crystal  symmetry  case  theory  remark  result  measured
Ti2FeS2Se2  C2/m  (110) slab, d_slab = 9.7 Å  r2SCAN  doubtful  workfunction 4.83 eV  -
Nb2Sc2BC  Cm  P_{C} (next to 4 Nb and 2 Sc), 1 out of 4  PBEsol  -  average DOS within approximately ±0.4 eV of the Fermi level 0.623 states/eV per atom  -
In6S7  P21/m  -  HSE06  -  calculated band gap 0.60 eV  band gap = 0.93 eV (optical band-edge spectroscopy)
GeSi3  P3m1  Si_{Ge}^{×} (site 3 of 3), Si-rich limit, 48-atom supercell  PBEsol  -  defect formation energy 0.08 eV  -
Co2Ni2CuPd3  Pmm2  -  SevenNet-l3i5 (machine-learned potential)  -  average volume per atom 12.7 A^3/atom  -
Hf3GeSe6S2  -  sheet  PBE  -  workfunction 5.94 eV  -
Cd9TeSe8  Cm  middle dopant pair  r2SCAN  -  d_min(Te–Te) 6.160 angstrom  -
Zr2CSi  Pmc21  -  PBEsol  -  E_f -0.54 eV atom⁻¹  -